TaNbP2 (Cm) / DFT-PBE / mean distance from the P site to its 6 nearest neighbours: 2.580 Å
TiWCoAl3 (Amm2) / SevenNet-0 (machine-learned potential) (remark: doubtful: it relaxed to a cell whose proportions differ from the given one's by over 8%) / bulk modulus: 162 GPa
PbZrO3 (P4mm), +1.5% biaxial strain in the (001) plane / DFT (LDA) / energy relative to the unstrained cell: 4.681 meV/atom / mean in-plane stress, positive in tension: 3.599 GPa
InAl4BN6 (Cm), at 3 GPa / DFT-PBE / electron effective mass: 0.33 electron masses
Pd2Si (Fm-3m) / DFT-PBE / bulk modulus: 159 GPa
orthorhombic BaCl2 / PBE+D3(BJ) / elastic Debye temperature: 193.6 K
ordered Sb2S1.5Te1.5 (C2/m), -1.5% biaxial strain in the (100) plane / MACE-MPA-0+D3(BJ) (machine-learned potential) / volume: 28.2 Å³ per atom
PtPdSi2 (P4/mmm) / DFT (LDA) / density of states within about 0.2 eV of the Fermi level: 0.376 states/eV per atom / mean Fermi velocity: 8.038 10⁵ m/s
MoNbN2 (P4/mmm), on the lattice of ZrNbN2 / rev-vdW-DF2 / magnetic moment: 0.00 μB per atom
AuPd3 (Pm-3m), on the lattice of AuCu3 / PW91 / mean Fermi velocity: 3.325 10⁵ m/s
Te-I / DFT-PBEsol / volume: 31.8 Å³ per atom; vs experiment: volume = 33.77 Å³/atom (diffraction)
MgGeO3 (Cm), +1% uniaxial strain along [100] / DFT-PBEsol (remark: doubtful: the gap is so narrow that the bands may be inverted) / hole mass (harmonic mean over directions): 3.757 m_e
FeMg2TaO6 (Fm-3m) / DFT-PBEsol / magnetic moment: 0.10 μB per atom
CrMoB8 (C2/m), +2% biaxial strain in the (010) plane / r2SCAN+rVV10 / density of states within about 0.2 eV of the Fermi level: 0.079 states/eV per atom
ordered Cd0.5Hg0.5S0.5Se0.5 (R3m), -1.5% uniaxial strain along [0001] / revPBE+D3(BJ) / volume: 26.9 Å³ per atom
C40 CrSi2 (P6222) / DFT-r2SCAN / bulk modulus: 220 GPa; vs experiment: bulk modulus = 172 GPa (single crystal)
CsMgBi (P4/nmm) / DFT-PBEsol (remark: without LO-TO splitting) / highest zone-center phonon: 237 cm⁻¹
Lu6AuHg (Pm-3) / PET-MAD-S 1.6 (machine-learned potential) / volume: 24.5 Å³ per atom
Sn3PtS7Se (R3m) / PET-OMAD-S (machine-learned potential) (remark: without LO-TO splitting) / highest zone-center phonon: 324 cm⁻¹
Co2AuCu3Sn6 (P312) / MACE-MPA-0 (machine-learned potential) / volume: 19.2 Å³ per atom
SnPbSi2O8 (Imm2) / DFT-r2SCAN / hole mass (harmonic mean over directions): 1.530 m_e
InGaAl4Sb6 (P3m1), +1.6% biaxial strain in the (0001) plane / PET-OMat-S (machine-learned potential) / volume: 31.9 Å³ per atom
Ti2RuFe (P4/mmm) / DFT-PBEsol / mean Fermi velocity: 3.635 10⁵ m/s
ScGa2AlO6 (R-3), R-3 order with 0% unlike pairs / DFT (LDA) (remark: doubtful: it includes the strain energy of another functional's geometry) / formation energy: -2.87 eV per atom